Simulation summary

Formula, Space group, System, Method, Remark, Result, experiment
Si3NbC4, Cmmm, -, PET-OMat-S (machine-learned potential), -, wavenumber of the lowest-lying optical phonon at the Brillouin zone centre (negative if imaginary) -104.8 cm-1, -
Ni2CuZn3, P4/mmm, +2% biaxial strain in the (110) plane, GGA-PBEsol, -, strain along the (110) plane normal -2.249 %, -
rhombohedral Al4C3, R-3m, +4.5% biaxial strain in the (11-20) plane, MACE-MPA-0+D3(BJ) (machine-learned potential), -, volume per atom 12.1 A^3/atom, unstrained Al4C3 (R-3m): volume 11.42 Å³/atom (diffraction)
TaFe2, "Fd-3m, No. 227", at the lattice parameters of ZrFe2, GGA-PBEsol, -, spin polarisation of the electronic states near the Fermi level -36.36 %; max. atomic spin moment m_s 1.634 Bohr magnetons, -
CuScF2Cl2, "P4mm, No. 99", -, PET-MAD-S 1.6 (machine-learned potential), doubtful: it includes the strain energy of another functional's geometry, formation energy from the elements -2.44 eV atom⁻¹, -
BaSb2Te4, -, sheet, PBE0@PBE, -, VBM depth below vacuum 5.99 eV, -
ordered Mg0.25Zn0.75O, "Amm2, No. 38", -1% axial strain in the [100] direction, GGA-PBEsol, -, directionally averaged hole effective mass (harmonic mean) 0.605 m_0; energy difference ΔE with respect to the unstrained lattice 0.469 meV atom⁻¹; uniaxial tensile stress (negative in compression) -1.210 GPa, -
Ni3GeSi2, "Pm, No. 6", "+2% [001] uniaxial strain, lateral dimensions fixed", r²SCAN, -, average nearest-neighbor distance ⟨d_NN⟩ 2.343 angstrom; d_min(Ni–first shell) 2.315 angstrom; maximum first-shell Ni–neighbour separation r_max 2.797 angstrom, -
ZrMo2N3, Immm, -, PET-OMat-S (machine-learned potential), -, volume per atom 11.0 A^3/atom, -
2H-germanium, -, -, GGA-PBE, -, volume per atom 23.9 A^3/atom, Ge (Fd-3m): volume 22.63 Å³/atom (diffraction)
ZrNi2, "Fd-3m, No. 227", -, GGA-PBE, -, formation energy from the elements -0.43 eV atom⁻¹, -
Na3OCl, "Pm-3m, No. 221", (111) in-plane biaxial strain of +1%, GGA-PBEsol, -, electron effective mass 0.35 m_0, -